AsCa4Ge (P4/mmm) | DFT (LDA) | mean atomic volume: 27 A^3/atom
BaPbI (R-3m) | MACE-MPA-0+D3(BJ) (machine-learned potential) (remark: without LO-TO splitting) | highest Γ-point phonon frequency: 115 1/cm
CaS2 (C2/c) | DFT-PBEsol (remark: doubtful) | average electronic part of the relative permittivity: 7.583 | orientationally averaged refractive index in the long-wavelength limit: 2.754
HfV4Zr (F-43m) | GAM | density of states N(E) averaged over approximately E_F ± 0.2 eV: 2.776 states/eV per atom
MnPt (Pmma) | PBEsol+SOC | density of states N(E) averaged over approximately E_F ± 0.4 eV: 0.609 states/eV per atom | maximum spin magnetic moment on a single atom: 3.587 μB | maximum absolute site-resolved orbital moment m_orb: 0.038 μB [measured: MnPt (P4/mmm): ordered moment 4.3 μB (for Mn, neutron diffraction)]
ZrCuGe2 (P4/nmm) | DFT-PBEsol | enthalpy of formation: -0.6 eV/atom
As2BaP (C2/m) | DFT-HSE06 | computed E_g^dir: 1.526 eV
Al3As2GaP2 (R3m), lattice parameters set to GaAl3P2Sb2 values | DFT-PBEsol (remark: without LO-TO splitting) | highest Γ-point phonon frequency: 382 1/cm
Al4As4Ga3P3 (R3m) | DFT-PBEsol | minimum optical phonon frequency ω_min at the Γ point (imaginary modes negative): 39.92 1/cm
CoZn (Pm-3m) | optPBE-vdW | density of states N(E) averaged over approximately E_F ± 0.2 eV: 1.513 states/eV per atom | mean magnitude of the group velocity on the Fermi surface: 2.049 10⁵ m/s | spin polarisation of the electronic states near the Fermi level: -80.44 % | G_H: 54.75 GPa | Young's modulus E in the Hill approximation: 146.7 GPa | single-crystal elastic constant C11: 173.2 GPa
KNaCdSiS2Se2 (P1) | DFT-PBEsol (remark: without LO-TO splitting) | highest Γ-point phonon frequency: 525 1/cm
In3N2P (P3m1), under uniaxial strain of +3% in the [11-20] direction, other dimensions fixed | DFT (LDA) | density of states N(E) averaged over approximately E_F ± 0.4 eV: 0.075 states/eV per atom
Pt3Se4Te2 (C2/m) | r2SCAN+rVV10 | density of states N(E) averaged over approximately E_F ± 0.4 eV: 0.295 states/eV per atom
Mo3Nb2Ti (Cmm2), +1.2% equibiaxial strain in (100) | DFT-HSE06 | computed band gap: 0.0 eV
BaGaPdZn (R3m) | PET-MAD-S 1.6 (machine-learned potential) | G_H: 20.07 GPa | Young's modulus E in the Hill approximation: 53.57 GPa | single-crystal elastic constant C11: 106.0 GPa | single-crystal elastic constant C12: 59.97 GPa | single-crystal elastic constant C13: 24.65 GPa | single-crystal elastic constant C33: 75.16 GPa
Al3As2P (P3m1), -1% axial strain in the [1-100] direction | rev-vdW-DF2 | computed band gap: 1.3 eV
Na2AsPS4 (P1) | DFT (LDA) | mean atomic volume: 21 A^3/atom
Nb2TaW5 (I4/mmm) | DFT (LDA) | mean atomic volume: 16 A^3/atom
F6LaW (Fm-3m) | SevenNet-0 (machine-learned potential) | minimum optical phonon frequency ω_min at the Γ point (imaginary modes negative): 51.20 1/cm
Ag2AuC6LiNa2 (C2) | DFT-r2SCAN | average electronic part of the relative permittivity: 3.794 | orientationally averaged refractive index in the long-wavelength limit: 1.948
BCuHg2S2Se2 (Pmn21) | DFT-PBEsol | minimum optical phonon frequency ω_min at the Γ point (imaginary modes negative): 22.92 1/cm
NbS3SeTa (P3m1) | r2SCAN+rVV10 | crystal density: 6.188 g cm⁻³ | average nearest-neighbor distance: 2.492 Å | unit-cell parameter a: 3.397 Å | c-axis length: 12.05 Å | average nearest-neighbor distance at the 6-coordinate Nb site: 2.533 Å
LiCu2Si (Fm-3m) | AM05 | density of states N(E) averaged over approximately E_F ± 0.2 eV: 0.221 states/eV per atom | mean magnitude of the group velocity on the Fermi surface: 10.71 10⁵ m/s
MoP (P-6m2), +2.25% shear strain between [11-20] and [1-100] | r2SCAN+D3(BJ)-ATM | computed band gap: 0.0 eV [measured: unstrained MoP (P-6m2): band gap 0 eV (a metal, no gap)]
AgO (P42/mmc) | vdW-DF | mean atomic volume: 16 A^3/atom [measured: AgO (C2/c): volume 13.31 Å³/atom (diffraction)]
KNaP2Zn2 (P4mm) | DFT-PBEsol (remark: doubtful) | low-frequency dielectric constant: 16
SiTiZr (P4/nmm) | DFT-r2SCAN | unit-cell parameter a: 3.795 Å | c-axis length: 7.338 Å | crystal density: 5.254 g cm⁻³ | average nearest-neighbor distance: 2.711 Å
monoclinic ZrO2 (P21/c), at 10 GPa | WC | mean atomic volume: 11 A^3/atom [measured: ZrO2 (P21/c) at ambient pressure: volume 11.70 Å³/atom (diffraction)]
Ni4Al3In5 (P-43m) | HISS (remark: doubtful) | density of states N(E) averaged over approximately E_F ± 0.4 eV: 0.299 states/eV per atom
Ti10CdIn (C2/m), -3% uniaxial strain along [100] | DFT-PBEsol | minimum optical phonon frequency ω_min at the Γ point (imaginary modes negative): 70.80 1/cm
CuMn (P4/mmm) | LAK | computed band gap: 0.0 eV
Ba2O9V3 (P21), +1% equibiaxial strain in (001) | DFT-PBEsol | magnetic moment: 0.1 μ_B/atom